First-principles data

| Formula | Space group | Case | Method | Remark | Result | experimental value |
|---|---|---|---|---|---|---|
| Ga2Al3PSb4 | C2, monoclinic | - | LAK | - | hole mass (harmonic mean over directions) 0.184 m_e | - |
| Sc2AuAl3 | R-3m, rhombohedral | - | HSE06 | - | density of states within about 0.4 eV of the Fermi level 0.546 states/eV per atom | - |
| SbSeO | - | sheet | mBEEF | - | electron affinity 3.59 eV | - |
| Nb3Te2 | I4/mmm, tetragonal | - | r2SCAN+D3(BJ) | - | calculated band gap 0.00 eV | - |
| Ca3MgAg2 | P4/mmm | (101) surface, 10.4 Å film | PBEsol | - | surface energy 0.80 J/m2 | - |
| MnPdPtO6 | P312 | - | PBEsol+SOC | - | net moment 0.33 μB/atom | - |
| YPdAs | Pnma, orthorhombic | (100) face, 3.5 Å film | PET-OMAD-S (machine-learned potential) | - | surface energy 1.26 J/m2 | - |
| CsScCdBr6 | P312, trigonal | (11-20) face, 7.0 Å film | HSE06 | - | calculated smallest direct gap 4.576 eV | - |
| CoNiAl6 | P-6m2, hexagonal | Fe-for-Ni substitution, 1 in 4 | PBEsol | - | density of states within about 0.4 eV of the Fermi level 0.298 states/eV per atom | - |
| AuPb3 | I-42m, tetragonal | - | HSE06 | - | density of states within about 0.4 eV of the Fermi level 0.417 states/eV per atom | - |
| Hf2NbTe6 | - | neutral Te vacancy (next to 1 Hf and 2 Nb) in a sheet, 27-atom cell, from the pure elements | r2SCAN+D3(BJ)-ATM | - | defect formation energy 1.93 eV | - |
| Cs4RhO4 | C2/m, monoclinic | - | r2SCAN | doubtful | mean electron mass 3.04 m_e | - |
| L10 VRh | - | W-for-vanadium substitution, 1 in 16 | r2SCAN | - | lattice constant a 2.716 Å; lattice constant c 3.657 Å; mean distance from the doped site to its 12 nearest neighbours 2.687 Å; change in volume per atom 0.626 % | - |
| L12 TiAl3 | Pm-3m, cubic | Ru-for-Ti substitution, 11.1% Ru | HSE06 | - | density of states within about 0.4 eV of the Fermi level 0.400 states/eV per atom | - |
| SrGe2O5 | P-1, triclinic | neutral H interstitial defect, 48-atom cell, from the pure elements | PET-OMat-S (machine-learned potential) | - | defect formation energy -0.01 eV | - |
| Sr6SiGeO2 | Pmn2_1, orthorhombic | - | LAK | - | calculated band gap 0.70 eV | - |
| InSbSnS | R3m, rhombohedral | - | PET-MAD-S 1.6 (machine-learned potential) | - | volume 30.9 Å³/atom | - |
| β-Ti3Au | Pm-3n, cubic | Ni-for-Au substitution, 12.5% Ni | TASK | - | density of states within about 0.4 eV of the Fermi level 0.935 states/eV per atom | - |
| antifluorite Li6CoO4 | - | Mn-for-Li substitution (site 2 of 2), 4.17% Mn | PBEsol+SOC | - | net spin moment of the cell 15.99 μB; largest spin moment on one atom 3.828 μB; largest orbital moment on one atom, in size 0.188 μB | - |
| Ti6Pt7Al16 | Fm-3m, cubic | Co-for-Pt substitution (site 1 of 2), 1 in 7 | PBEsol | - | substitution energy 1.03 eV | - |
| MgZrRhIn | F-43m, cubic | Sc-for-Zr substitution, 1 in 16 | HSE06 | - | calculated widest gap near the Fermi level 0.660 eV; calculated gap between filled and empty levels 0.000 eV | - |
| Nb2CuZn3 | P6_3/mmc, hexagonal | - | HSE06 | - | calculated band gap 0.00 eV | - |
| M-YTaO4 | C2/c, monoclinic | Ir-for-Y substitution, 1 in 4 | DD-r2SCANH | - | calculated widest gap near the Fermi level 4.086 eV; calculated gap between filled and empty levels 4.086 eV | undoped YTaO4 (C2/c): band gap = 5.0 eV (transmittance) |
| SrMgIrGe2 | I-4m2, tetragonal | neutral Ge self-interstitial, 25-atom cell | MS1 | - | density of states within about 0.4 eV of the Fermi level 0.437 states/eV per atom | - |